First-principles data

ThIn3 (space group Pm-3m); r²SCAN; bulk resistivity at room temperature: 9.4 μΩ-cm
ReO$_{3}$ (space group P6$_{3}$22); r²SCAN; bulk resistivity at room temperature: 17.6 μΩ-cm [experimental value: ReO3 (Pm-3m): resistivity = 10 μΩ cm (300 K)]
LiMgIrZn (space group F$\bar{4}$3m); r²SCAN; bulk resistivity at room temperature: 6.3 μΩ-cm
Pd$_{4}$Cu$_{3}$In (space group Im$\bar{3}$m); GGA-PBEsol; bulk resistivity at room temperature: 4.4 μΩ-cm
Co$_{2}$AlSi$_{3}$ (space group P$\bar{4}$m2); GGA-PBEsol; bulk resistivity at room temperature: 18.2 μΩ-cm
L10 PtCd; r²SCAN; bulk resistivity at room temperature: 3.7 μΩ-cm
YbNiPF (space group P4/nmm); GGA-PBEsol; bulk resistivity at room temperature: 32.6 μΩ-cm
Sc3PbC (space group Pm-3m); r²SCAN; bulk resistivity at room temperature: 25.8 μΩ-cm
YCuAl$_{3}$ (space group I4mm); r²SCAN; bulk resistivity at room temperature: 11.9 μΩ-cm
ThSn (space group Fm$\bar{3}$m); r²SCAN; bulk resistivity at room temperature: 35.7 μΩ-cm
MgIrSb (space group F$\bar{4}$3m); r²SCAN; bulk resistivity at room temperature: 15.4 μΩ-cm
TiWC$_{2}$ (space group P6$_{3}$/mmc); GGA-PBEsol; bulk resistivity at room temperature: 29.7 μΩ-cm
Zr$_{2}$NiPt$_{5}$ (space group P4/mmm); r²SCAN; bulk resistivity at room temperature: 15.0 μΩ-cm
CuPt-type PtAg; GGA-PBEsol; bulk resistivity at room temperature: 3.7 μΩ-cm
η-Ti$_{3}$N$_{2}$ (space group R$\bar{3}$m); r²SCAN; bulk resistivity at room temperature: 41.7 μΩ-cm
PtTl (space group P63/mmc); GGA-PBEsol; bulk resistivity at room temperature: 6.6 μΩ-cm
LiAg$_{2}$ (space group I4/mmm); GGA-PBEsol; bulk resistivity at room temperature: 4.0 μΩ-cm
ZrSiTe (space group P4/nmm); r²SCAN; bulk resistivity at room temperature: 19.0 μΩ-cm
LaNiC$_{2}$ (space group Cc); r²SCAN; bulk resistivity at room temperature: 111.4 μΩ-cm
RaSi (space group Cmcm); GGA-PBEsol; bulk resistivity at room temperature: 48.7 μΩ-cm
RhTh2N2 (space group I4/mmm); r²SCAN; bulk resistivity at room temperature: 14.7 μΩ-cm
NaPd$_{3}$HgS$_{2}$ (space group R$\bar{3}$m); GGA-PBEsol; bulk resistivity at room temperature: 10.8 μΩ-cm
YPt$_{2}$ (space group Cmcm); GGA-PBEsol; bulk resistivity at room temperature: 11.8 μΩ-cm
ordered Ta$_{0.5}$Nb$_{0.5}$Re (space group Fm$\bar{3}$m); r²SCAN; bulk resistivity at room temperature: 4.6 μΩ-cm
Mg$_{2}$Hg (space group P$\bar{6}$2m); GGA-PBEsol; bulk resistivity at room temperature: 9.8 μΩ-cm
alpha-Pt$_{2}$Si; r²SCAN; bulk resistivity at room temperature: 4.2 μΩ-cm [experimental value: Pt2Si (I4/mmm): resistivity = 35.2 μΩ cm (film, 295 K, four-point probe)]
L12 YAl$_{3}$ (space group Pm$\bar{3}$m); r²SCAN; bulk resistivity at room temperature: 8.2 μΩ-cm
RhAl$_{5}$ (space group I4/mcm); r²SCAN; bulk resistivity at room temperature: 45.5 μΩ-cm
CaZn5 (space group P6/mmm); r²SCAN; bulk resistivity at room temperature: 12.2 μΩ-cm
ScNi$_{2}$Si$_{2}$ (space group I4/mmm); r²SCAN; bulk resistivity at room temperature: 16.0 μΩ-cm
SrZn2Al2 (space group I4/mmm); GGA-PBEsol; bulk resistivity at room temperature: 9.9 μΩ-cm
D022 TiAl$_{3}$; r²SCAN; bulk resistivity at room temperature: 9.6 μΩ-cm [experimental value: TiAl3 (I4/mmm): resistivity = 20 μΩ cm (film, approximate value)]